crystal	space group	case	functional	remark	result	expt.
orthorhombic RbK2InBi2	Ibam	-	DFT-HSE06	-	calculated smallest valence-to-conduction band separation at the same k-point 0.59 eV	-
tetragonal CdBeS2	I-42d	-	DFT-HSE06	-	calculated smallest valence-to-conduction band separation at the same k-point 3.55 eV; calculated energy gap including spin-orbit interaction 3.54 eV; D_calc 4.06 g/cm^3; energy relative to competing phases 45 meV atom⁻¹	-
rhombohedral Li2Ta2TeO9	R3c	-	Slack's formula on r2SCAN's elastic constants	-	lattice thermal conductivity at room temperature from the Slack model 13.4 W m⁻¹ K⁻¹	-
orthorhombic K3TlZn2Si2Te8	P222	-	DFT-r2SCAN	-	high-frequency dielectric constant ε∞ (r2SCAN) 6.97	-
Fe2Ni	P-3m1	(0001) surface	DFT-r2SCAN	-	work function 3.86 eV	-
Cd2GaAsS2	Cmc21	-	DFT-HSE06	-	calculated smallest valence-to-conduction band separation at the same k-point 1.58 eV; calculated energy gap including spin-orbit interaction 1.53 eV	-
zircon-type neodymium chromate(V)	-	-	r2SCAN+U	4f moments left out	maximum local moment m_max 0.75 μ_B; saturation magnetization 0.00 T; ferromagnetic stabilization energy relative to the lowest competing magnetic order -10 meV per magnetic atom	ordered moment = 0.66 μB (for Cr, 2 K, powder neutron diffraction)
TiFe4Co2Al2Si3	P-3m1	-	DFT-r2SCAN	-	formation enthalpy -0.43 eV atom⁻¹	-
trigonal Sr3CuVN3	P-3	-	DFT-HSE06	-	D_calc 4.19 g/cm^3; energy relative to competing phases 149 meV atom⁻¹	-
tetragonal Bi2MgO4	P42/mbc	-	DFT-r2SCAN	-	formation enthalpy -1.76 eV atom⁻¹	-
orthorhombic LaPrFeN2(210) surface	Pnma	-	DFT-r2SCAN	-	E_surf 0.96 J/m²	-
monoclinic Cs2CdSnSe4	C2/c	temperature: 300	Boltzmann equation in PET-MAD, on a structure that the potential relaxed and DFT didn't	-	directionally averaged lattice contribution to the thermal conductivity at room temperature (MLFF + BTE) 0.23 W m⁻¹ K⁻¹; κL along the highest-κL direction (BTE, MLIP, 300 K) 0.25 W m⁻¹ K⁻¹; smallest principal value of the MLIP-based BTE lattice thermal conductivity tensor at room temperature 0.19 W m⁻¹ K⁻¹; lattice thermal conductivity anisotropy ratio κ_max/κ_min at room temperature (BTE, machine-learned potential) 1.27; orientation-averaged phonon thermal conductivity at room temperature excluding phonon-isotope scattering (BTE with MLIP force constants) 0.23 W m⁻¹ K⁻¹; mean relative phonon linewidth at room temperature (BTE, machine-learning potential) 7.93 %	-
orthorhombic LiMg4Pd4GeSb3	Pmm2	-	r2SCAN+rVV10	-	average volume per atom 18.9 Å3/atom	-
cubic Ba2OsH6	Fm-3m	-	DFT-r2SCAN	-	average volume per atom 14.5 Å3/atom	-
LuNiZnSi2	I-4m2	(112) surface, no spin	DFT-r2SCAN	-	work function 4.52 eV	-
tetragonal Th2InN	P4/nmm	-	DFT-r2SCAN	-	average volume per atom 25.8 Å3/atom	-
trigonal MgCd2GeTe2Se2	P3m1	-	r2SCAN+rVV10	-	formation enthalpy -0.66 eV atom⁻¹	-
spinel CoRh2S4	-	-	r2SCAN+rVV10	-	maximum local moment m_max 2.06 μ_B; saturation magnetization 0.00 T; ferromagnetic stabilization energy relative to the lowest competing magnetic order -114 meV per magnetic atom	-
tetragonal LiFe2GaRh2O8	P43212	-	r2SCAN+U	-	shear elastic modulus 68 GPa; Young's modulus (Y) 182 GPa	-
cubic MnMo2O4	Fd-3m	-	r2SCAN+U	-	lowest Γ-point optical phonon frequency across both magnetic orders 141 cm-1; spin-phonon shift at the Brillouin zone centre 87 cm-1	-
majindeite (Mg2Mo3O8)	-	-	r2SCAN with the gap of HSE06, with independent particles	-	largest principal static electronic refractive index n(0) 2.64; oscillator energy in the single-oscillator model of refractive index dispersion 5.8 eV	-
tetragonal HgCdSbP3	P41	-	DFT-r2SCAN	-	D_calc 5.60 g/cm^3; energy relative to competing phases 100 meV atom⁻¹; cohesive energy 2.38 eV atom⁻¹	-
trigonal Ti5B4C3	P-3m1	-	DFT-r2SCAN	-	resistivity ρ at 300 K 8.1 μΩ cm	-
NaNbO2	P-6m2	-	DFT-r2SCAN	-	shear elastic modulus 103 GPa; Young's modulus (Y) 254 GPa	-